| crystal | space group | case | functional | result | measured |
|---|---|---|---|---|---|
| sinhalite (MgAlBO4) | - | - | G₀W₀@r2SCAN, before the exciton | theoretical G0W0 band gap without excitonic effects 9.99 eV | - |
| Fe3CuAl2 | Amm2, orthorhombic | - | PBEsol | bulk modulus 167 GPa | - |
| YAgS2 | R-3m | - | r2SCAN | theoretical lowest direct bandgap 2.61 eV | - |
| Li2Ti2VN5 | C2/c, monoclinic | - | r2SCAN | density ρ 3.60 g/cm3; formation energy with respect to competing phases 14 meV atom⁻¹; energy of cohesion 5.48 eV atom⁻¹ | - |
| VPdGe | Pnma | - | r2SCAN | maximum local magnetic moment 2.10 μB; μ_0M_s 0.00 T; modulus of the electron spin polarization P(E_F) 0.00 %; energy of the lowest non-ferromagnetic order relative to the ferromagnetic state -174 meV per magnetic atom | - |
| FeScSe3 | P-6m2, hexagonal | - | r2SCAN+rVV10 | net magnetic moment μ 0.00 μB per atom | - |
| antiperovskite Ca3BiN | Pm-3m, cubic | - | r2SCAN | density ρ 4.88 g/cm3; formation energy with respect to competing phases -126 meV atom⁻¹ | - |
| LuSc3O6 | R3, rhombohedral | - | r2SCAN | formation enthalpy -3.85 eV atom⁻¹ | - |
| Mn7As3 | C2/m, monoclinic | - | r2SCAN+rVV10 | maximum local magnetic moment 3.71 μB; μ_0M_s 0.21 T; modulus of the electron spin polarization P(E_F) 8 %; energy of the lowest non-ferromagnetic order relative to the ferromagnetic state -173 meV per magnetic atom | - |
| MgMo2O7 | P21/c, monoclinic | - | HSE06 | theoretical lowest direct bandgap 5.11 eV | - |
| Ta4Ge | P2, monoclinic | - | r2SCAN | formation enthalpy -0.14 eV atom⁻¹ | - |
| Mg2PtAu | Fm-3m, cubic | - | r2SCAN | bulk modulus 112 GPa | - |
| InSbSe3 | Fdd2, orthorhombic | - | r2SCAN+rVV10 | volume 28.0 Å³ per atom | - |
| antiperovskite Fe3RhN | Pm-3m, cubic | - | r2SCAN | maximum local magnetic moment 2.74 μB; μ_0M_s 1.98 T; modulus of the electron spin polarization P(E_F) 78 %; energy of the lowest non-ferromagnetic order relative to the ferromagnetic state 116 meV per magnetic atom | saturation moment per atom = 1.66 μB (powder, saturation magnetisation) |
| Sc2CHF | R-3m, rhombohedral | - | HSE06 | theoretical band gap 0.90 eV | - |
| CoInO3 | P63mc, hexagonal | - | r2SCAN+U | volume 11.3 Å³ per atom | - |
| RbAu(10-12) surface | P63/mmc, hexagonal | - | r2SCAN | specific surface energy 0.22 J/m2 | - |
| MnCo3NiAl4 | Cmmm | - | r2SCAN | E(lowest collinear) − E(spin spiral) 0.0 meV per magnetic atom; spin-spiral rotation angle per unit length 0 ° per nm; deviation from collinearity of the nearest mutually rotated spins in the spin spiral 0.00 deg | - |
| BaFe4Sb12 | Im-3, cubic | double counting: fixed, bands: r2scan, kelvin: 600 | r2SCAN+DMFT at 600 K with a fixed double counting, paramagnetic | energy gap from paramagnetic DMFT 0.0 eV | BaFe4Sb12 (filled skutterudite, Im-3): band gap = 0 eV (a metal, no gap) |
| BiVO4 | P6222, hexagonal | - | r2SCAN | formation enthalpy -2.02 eV atom⁻¹ | - |
| ordered LaBeGe0.5Si0.5(1 1 0) surface | Imm2, orthorhombic | - | r2SCAN | E_vac − E_F 3.20 eV | - |
| LiAg2VO4 | Pc, monoclinic | - | r2SCAN | theoretical lowest direct bandgap 2.10 eV | - |
| Y2Fe3Si4 | Ibam, orthorhombic | - | r2SCAN | formation enthalpy -0.47 eV atom⁻¹ | - |
| MnGeO4 | Pmma | start: r²SCAN | G₀W₀@r2SCAN | r2SCAN+G0W0 band gap 1.67 eV; minimum spin-conserving direct band gap (r2SCAN+G0W0) 1.78 eV; exchange splitting of the conduction band minimum from G0W0 on top of r2SCAN 0.41 eV; VBM spin splitting from G0W0 with an r2SCAN starting point 0.10 eV | - |
| La2CuFeO6 | P21/c, monoclinic | - | r2SCAN+U | density ρ 6.91 g/cm3; formation energy with respect to competing phases -5 meV atom⁻¹ | - |
| Fe7B3(21-30) surface | P63mc, hexagonal | - | PBEsol | specific surface energy 3.14 J/m2 | - |
| Zr2WSe7 | P21/m, monoclinic | - | r2SCAN+rVV10 | density ρ 6.37 g/cm3; formation energy with respect to competing phases 98 meV atom⁻¹; energy of cohesion 4.98 eV atom⁻¹; DOS at E_F 0.19 per eV per atom | - |
| Mg2NbN3 | Cmc21, orthorhombic | - | r2SCAN | bulk modulus 125 GPa | - |
| Ba3Ru2O7 | I4/mmm, tetragonal | - | r2SCAN | bulk modulus 135 GPa | - |
| Li2MnGe | I4/mmm, tetragonal | - | r2SCAN | density ρ 3.95 g/cm3; formation energy with respect to competing phases 207 meV atom⁻¹; energy of cohesion 2.73 eV atom⁻¹; DOS at E_F 0.17 per eV per atom | - |
| Mg3Pd5Ti3O19 | P-1, triclinic | - | r2SCAN+U | volume 11.2 Å³ per atom | - |
| Ga2Ge3Bi5 | Pm, monoclinic | - | r2SCAN+rVV10 | volume 28.8 Å³ per atom | - |